{"formula": "LaLuAl2O6", "sg": "I-42m", "case": "+2% (001) biaxial strain", "xc": "MACE-MPA-0 (machine-learned potential)", "strain energy Es [meV per atom]": 7.637, "mean in-plane stress σ∥ (positive = tensile) [GPa]": 5.557}
{"formula": "SnTi3O8", "sg": "P3m1", "xc": "DFT (LDA)", "hole effective mass (harmonic mean over directions) [m_e]": 1.308}
{"formula": "LiNbO3", "sg": "R3m", "xc": "PET-MAD-S 1.6 (machine-learned potential)", "min. optical phonon freq. at Γ (imag. as negative) [1/cm]": 154.7}
{"formula": "La2PbHfO6", "sg": "R-3", "xc": "r²SCAN+rVV10", "E_form [eV atom⁻¹]": -3.2}
{"formula": "Ga2AlP2N", "sg": "P3m1", "case": "biaxially strained by -1.5% in the (11-20) plane, cell otherwise fixed", "xc": "PBE+D3(BJ)", "strain energy Es [meV per atom]": 6.285, "mean in-plane stress σ∥ (positive = tensile) [GPa]": -3.959}
{"formula": "iridium", "case": "1.5 GPa", "xc": "revTPSS", "volume per atom [Å³/atom]": 14, "experimental value": "Ir (Fm-3m) at ambient pressure: volume 14.15 Å³/atom (diffraction)"}
{"formula": "GaAlN2", "sg": "Pmn2_1", "case": "+1.5% (100) biaxial strain", "xc": "GLLB-SC", "hole effective mass (harmonic mean over directions) [m_e]": 0.625}
{"formula": "Ti2W5", "sg": "Fmmm", "xc": "EAM (force field)", "B0 [GPa]": 223}